Computed values

CaCo₂Si₂ (space group I4/mmm), at the lattice parameters of CaAg₂Si₂ by PBEsol+SOC -> net magnetic moment μ 0.23 μ_B/atom
Fe₂MnPt (space group R-3m) by r2SCAN (remark: not the ground state) -> net magnetic moment μ 2.43 μ_B/atom
CaCrF6 (space group R-3) by LDA+U -> net magnetic moment μ 0.25 μ_B/atom
AuFe₂Pd₃ (space group P4/mmm) by r²SCAN+rVV10 -> net magnetic moment μ 1.22 μ_B/atom
C₃TiVW (space group P-6) by HSE06 -> net magnetic moment μ 0.42 μ_B/atom
NiPd₂Ta (space group P4/mmm), under biaxial strain of -3.6% in the (001) plane by LDA -> net magnetic moment μ 0.00 μ_B/atom
HfZr2VN4 (space group I4/mmm) by HSE06 (remark: not the ground state) -> net magnetic moment μ 0.25 μ_B/atom
BCo (space group P6₃/mmc), at the lattice parameters of PtB by HSE06 -> net magnetic moment μ 0.99 μ_B/atom
Hf₂Se₄Te₂V (space group P3m1) by PBEsol+SOC -> net magnetic moment μ 0.13 μ_B/atom
CsErS₂ (space group R-3m), under biaxial strain of -1.2% in the (0001) plane by PBEsol+SOC -> net magnetic moment μ 0.72 μ_B/atom
FeGaMnNi (space group F-43m), at 2.5 GPa by SCAN -> net magnetic moment μ 1.02 μ_B/atom [experimental value: FeGaMnNi (F-43m) at ambient pressure: saturation moment per atom 0.8625 μB (5 K, SQUID magnetometry)]
Au₅Er (space group F-43m) by LDA -> net magnetic moment μ 0.39 μ_B/atom
A15 GaV₃ (space group Pm-3n), at the lattice parameters of V₃Al by PBEsol (remark: doubtful) -> net magnetic moment μ 0.00 μ_B/atom
F₆Li₂MoNa (space group R-3), +3% [0001] uniaxial strain, lateral dimensions fixed by HSE06 -> net magnetic moment μ 0.30 μ_B/atom
SnTe₄V (space group P-6m2) by PBEsol+SOC -> net magnetic moment μ 0.16 μ_B/atom
AuBa₂CuO₄ (space group P4/mmm), under biaxial strain of -2% in the (100) plane by HSE06 (remark: doubtful: the cells may be in different spin or electronic states, so their differences needn't come from the stated change) -> net magnetic moment μ 0.05 μ_B/atom